Simulation summary

According to PBE0@PBE, Mg₃ReH₇ (magnesium rhenium hydride) (P6₃/mmc, #194) has a calculated electronic band gap of 4.42 eV.

At the PBE level, HfSnO₄ (hafnium tin oxide) (P3̄m1, #164) shows a calculated minimum direct band gap of 2.140 eV.

According to MACE-MPA-0 (machine-learned potential), SiGe₅Sb₈ (Pm, #6) has an average volume per atom of 32.1 Å³/atom.

According to LDA (VWN), ZnCdPbO₃ (zinc cadmium lead oxide) (P4mm, #99) (6 GPa) has an electronic density of states near the Fermi level (within about 0.4 eV) of 0.078 states/eV per atom.

Experiment gives GaN (P63mc) a band gap of 3.4 eV (hexagonal). At the WC level, wurtzite GaN (P63mc) shows a calculated minimum direct band gap of 1.805 eV.

According to WC, Li₄Ru₃NiO₈ (lithium ruthenium nickel oxide) (R3̄m, #166) has a calculated electronic band gap of 0.00 eV.

According to MACE-MPA-0 (machine-learned potential), Al₃BSb₂As₂ (Pmm2, #25) (remark: without LO-TO splitting) has a maximum zone-center phonon frequency (no LO-TO splitting) of 418 cm-1.

At the PBE0+D3(BJ)-ATM level, ScInN₂ (scandium indium nitride) (Fd3̄m, #227) (remark: doubtful: it includes the strain energy of another functional's geometry) shows an energy relative to the R3̄m ordering of 3.004 meV atom⁻¹.

At the rev-vdW-DF2 level, CoPt2NiSi2 (R3m) (at 5 GPa) shows an average volume per atom of 13.5 Å³/atom.

According to LAK, AgCu₃Ni₂Sn₂ intermetallic (Amm2, #38) has an electronic density of states near the Fermi level (within about 0.2 eV) of 0.428 states/eV per atom.

At the PBE+U level, Gd₂Rh₅B₄ (gadolinium rhodium boride) (Fmmm, #69) shows a maximum atom-resolved spin moment of 6.960 Bohr magnetons.

At the r²SCAN level, Hf₂ZrTiN₄ (hafnium zirconium titanium nitride) (C2/m, #12) shows a lattice parameter a of 10.49 Å, a b of 3.174 Å, a lattice parameter c of 5.496 Å, a density ρ of 10.17 g/cm3, a ⟨dNN⟩ of 2.209 Å and a conventional unit cell angle β of 99.96 degrees.

According to revTPSS, RuCrCN (P63mc) has a calculated electronic band gap of 0.00 eV.

According to PBEsol, NbP (niobium phosphide) (P6̄m2, #187) ((0001) biaxial strain, ε = +1.5%) has an average volume per atom of 15.9 Å³/atom.

According to PBE, LaIrSi₃ (lanthanum iridium silicide) (I4mm, #107) has a formation enthalpy of -0.85 eV/atom.

At the PBE+D3(BJ) level, LiBi₈InTe₁₄ (lithium bismuth indium telluride) (P2/m, #10) (uniaxial [010] strain of -1.5%) shows a maximum distance from Bi to its first-shell neighbors of 3.296 Å and a strain averaged over the two transverse directions of 0.477 %.

At the PBE level, NbW₂Mo intermetallic (Pm, #6) shows an average volume per atom of 16.4 Å³/atom.

When CoGe (C2/m) is measured, a = 11.65, b = 3.807, c = 4.945 Å (on the paper's own axes). When unstrained CoGe (Ni3Sn4 type, C2/m) is measured, the density is 8.24 g/cm³ (pycnometric). According to PBEsol, monoclinic cobalt monogermanide (C2/m, #12) ((001) biaxial strain, ε = -2.4%) has a lattice parameter a of 11.25 Å, a b of 3.623 Å, a lattice parameter c of 4.950 Å, a density ρ of 8.787 g/cm3, a ⟨dNN⟩ of 2.336 Å and a smallest first-neighbour distance of germanium of 2.316 Å.

At the MACE-MPA-0 (machine-learned potential) level, TiNbAl₄ intermetallic (Amm2, #38) shows a Hill shear modulus of 78.66 GPa, a polycrystalline Young's modulus (Hill) of 198.7 GPa, a Poisson's ratio (Voigt–Reuss–Hill average) of 0.263, an aggregate compressional wave velocity VP of 7.522 km/s, an isotropic aggregate VS of 4.266 km/s and a Debye temperature from elastic constants of 561.3 K.

According to TPSS, RbCuTiN₂ (rubidium copper titanium nitride) (P4̄m2, #115) (uniaxial [100] strain of +1.5%) has a calculated electronic band gap of 0.81 eV.

At the PW91 level, a two-dimensional crystal of CdF₂ (cadmium(II) fluoride) (in-plane εxx = εyy = +1%) shows a strain energy of 1.563 meV atom⁻¹ and an average in-plane stress (tensile positive) of 0.648 N/m.

At the PW91 level, InGaNSb (R3m, #160) shows a formation enthalpy of 0.06 eV/atom.

At the PET-MAD-S 1.6+D3(BJ) (machine-learned potential) level, K₂TaNbO₆ (potassium tantalum niobium oxide) (P4/mmm, #123) (8 GPa) shows an average volume per atom of 12.1 Å³/atom.

According to PET-OMAD-S (machine-learned potential), InBAs₂ (P4̄m2, #115) ((001) biaxial strain, ε = +3%) (remark: without LO-TO splitting) has a maximum zone-center phonon frequency (no LO-TO splitting) of 550 cm-1.

In the lab, unstrained VOCl (Pmmn) shows a volume of 16.44 Å³/atom (diffraction). At the rev-vdW-DF2 level, VOCl (vanadium(III) oxide chloride) (Pmmn, #59) ((001) biaxial strain, ε = -1.6%) shows an average volume per atom of 16.0 Å³/atom.

At the PBEsol level, InGa3Al2N6 (Cm) shows an average volume per atom of 11.7 Å³/atom.

When unstrained AgAuF4 (I4/mcm) is measured, the volume is 15.12 Å³/atom (diffraction). At the r²SCAN level, AgAuF₄ (silver tetrafluoroaurate) (I4/mcm, #140) ((001) biaxial strain, ε = +1%) shows an average volume per atom of 14.7 Å³/atom.

Measurements on GeSe (Pnma) find a volume of 22.91 Å³/atom (diffraction). According to PBEsol, cubic germanium monoselenide has an average volume per atom of 21.5 Å³/atom.

At the PBEsol level, a sheet of In2PBr shows a CBM depth below vacuum of 5.33 eV.

According to MACE-MPA-0 (machine-learned potential), Mg₂BiBr (magnesium bismuth bromide) (R3̄m, #166) has a formation enthalpy of -0.58 eV/atom.

According to PBEsol, LuAl₃O₆ (lutetium aluminum oxide) (R3, #146) has a density ρ of 6.162 g/cm3, a ⟨dNN⟩ of 1.898 Å, a lattice parameter a of 4.986 Å, a lattice parameter c of 13.21 Å and an average Lu-site bond length (6 nearest neighbors) of 2.205 Å.

At the PET-OMat-S (machine-learned potential) level, orthorhombic magnesium silicon nitride (uniaxial [100] strain of -1%) shows a strain energy of 0.802 meV atom⁻¹ and a uniaxial stress (+ tensile, − compressive) of -2.358 GPa.